We ran PBEsol on orthorhombic TiAu2Zn2 (Cmcm) and found that its cell volume per atom is 15.5 Å³/atom. We ran r²SCAN on tetragonal PtRhNiAl3 (I4/mmm) and found that its cell volume per atom is 13.1 Å³/atom. We ran PBEsol on orthorhombic CuPSe (Pnma) and found that its cell volume per atom is 18.9 Å³/atom. We ran r²SCAN on Nb2WSi6 (C222) and found that its cell volume per atom is 14.1 Å³/atom. When hexagonal Zr6CoRu3Sn6 (P-6) is calculated with PBEsol, the cell volume per atom is 19.4 Å³/atom. When BaZrO3 (R-3c) is calculated with r²SCAN+D3(BJ), the cell volume per atom is 14.7 Å³/atom. In experiments on BaZrO3 (Pm-3m), the volume is 14.73 Å³/atom (diffraction). We ran PBEsol on monoclinic CoPt3Ni4 (C2) (remark: doubtful: it relaxed to a cell whose proportions differ from the given one's by over 8%) and found that its cell volume per atom is 12.3 Å³/atom. We ran r²SCAN on triclinic ordered ZnSi0.25Ge0.75O3 (P-1) and found that its cell volume per atom is 9.1 Å³/atom. We ran PBEsol on monoclinic Be4SbAsN6 (Cm) and found that its cell volume per atom is 9.2 Å³/atom. When VCrMnGe (F-43m) is calculated with PBEsol (remark: doubtful), the cell volume per atom is 11.9 Å³/atom. We ran PBEsol on orthorhombic Sr2MgSb2 (Cmc2_1) and found that its cell volume per atom is 33.0 Å³/atom. We ran SevenNet-l3i5 (machine-learned potential) on L12 VNi3 and found that its cell volume per atom is 11.2 Å³/atom. As measured, VNi3 (I4/mmm) has a volume of 11.14 Å³/atom (diffraction). We ran r²SCAN+rVV10 on tetragonal HfIrNi2Ge2 (P4mm) and found that its cell volume per atom is 14.1 Å³/atom. When tetragonal MnCo2Al3 (P4/mmm) is calculated with PBEsol, the cell volume per atom is 11.6 Å³/atom. We ran HSE06 on triclinic Rb4ThSe4 (P-1) and found that its cell volume per atom is 40.8 Å³/atom. We ran PBEsol on rhombohedral AsP3 (R3) and found that its cell volume per atom is 19.4 Å³/atom. We ran r²SCAN+rVV10 on wurtsalt ZnZrN2 and found that its cell volume per atom is 12.2 Å³/atom. When hexagonal Nb2Co3Sn (P6_3/mmc) is calculated with r²SCAN+rVV10, the cell volume per atom is 14.0 Å³/atom. We ran PET-OMAD-S+D3(BJ) (machine-learned potential) on rhombohedral ordered In0.2Al0.8As0.8Sb0.2 (R3m) and found that its cell volume per atom is 24.4 Å³/atom. When trigonal ordered Ga0.25Al0.75P0.5As0.5 (P3m1) is calculated with r²SCAN+rVV10, the cell volume per atom is 21.5 Å³/atom. When orthorhombic BaSr2Pd2 (Cmc2_1) is calculated with SevenNet-0 (machine-learned potential), the cell volume per atom is 34.9 Å³/atom. When SrSiH6 (R-3m) is calculated with HSE06, the cell volume per atom is 9.8 Å³/atom. We ran PBEsol on K6AsBi (P-6m2) and found that its cell volume per atom is 39.9 Å³/atom. When tetragonal Ta2NbVO10 (P-4m2) is calculated with TM, the cell volume per atom is 13.7 Å³/atom.